First-principles data

Ba₃WO₆ (Fm3̄m); HSE; V/N 17 Å³/atom
Fe6Ga2Al (C2/m); r²SCAN; V/N 13 Å³/atom
Sc₅VRu₆ (Cmmm); r²SCAN; V/N 16 Å³/atom
Co₂AlB₂ (Cmmm); r²SCAN; V/N 9 Å³/atom
Ni₃Fe₂(SeO₃)₆·2H₂O (P1̄); r2SCAN+U+rVV10; V/N 12 Å³/atom
Ti₂ZnIn (P4/mmm); GGA-PBEsol; V/N 17 Å³/atom
B19 WIr; r²SCAN; V/N 15 Å³/atom; vs measured: volume = 14.78 Å³/atom (diffraction)
Zn₁₅CrHf₁₆O₄₈ (P1); r²SCAN; V/N 12 Å³/atom
delafossite LaCuO₂; HSE; V/N 18 Å³/atom; vs measured: volume = 18.10 Å³/atom (diffraction)
Al₂S₃ (R3̄c); r2SCAN+rVV10; V/N 17 Å³/atom
AgBiI₄ (Imma); r²SCAN; V/N 40 Å³/atom
Zr4Cu3 (I4/mmm), no spin; r²SCAN; V/N 18 Å³/atom
Ta₂Te₃ (C2/m); r2SCAN+rVV10; V/N 26 Å³/atom; vs measured: volume = 25.83 Å³/atom (diffraction)
Ba₁₆WGe₁₆Si₁₅ (R3); r²SCAN; V/N 27 Å³/atom
GeAs4Te7 (P-3m1); r2SCAN+rVV10; V/N 28 Å³/atom
LaMgGa3 (I-4m2); r²SCAN; V/N 21 Å³/atom
BaMg₁₅Cd₈Te₈Se₁₆ (P1); HSEsol; V/N 29 Å³/atom
SrGe₇P₁₀ (P1); GGA-PBEsol; V/N 21 Å³/atom
CrTi₃Te₈ (R3̄m); r2SCAN+rVV10; V/N 28 Å³/atom
KNaLaNbO₅ (P4/nmm); r²SCAN; V/N 15 Å³/atom; vs measured: volume = 15.55 Å³/atom (diffraction)
Ti3Nb2C5 (C2/m); r²SCAN; V/N 11 Å³/atom
Cs₆OBr₄ (R3̄c); r2SCAN+rVV10; V/N 42 Å³/atom
Hf₂TiSi₂ (P4/mbm); r²SCAN; V/N 17 Å³/atom
Mg3ZnS4 (Pmn21); r2SCANh; V/N 22 Å³/atom
Ce3Th4O14 (C2/m); HSE; V/N 14 Å³/atom
ScZrN2 (R-3m); r²SCAN; V/N 12 Å³/atom
TiTe₇S₁₆ (C2), no spin; HSE06+D3; V/N 24 Å³/atom
Cu₂C₃S₃ (P1̄); r2SCAN+rVV10; V/N 14 Å³/atom
Sr₁₆Al₂₄PO₄₈Se₃ (F4̄3m); r²SCAN; V/N 18 Å³/atom
NbMnB₃ (Cmcm), no spin; r²SCAN; V/N 9 Å³/atom
CdCo16Ge7O32 (Cm); HSE; V/N 10 Å³/atom
Sc₃MoN₄ (I4̄3m); HSEsol; V/N 11 Å³/atom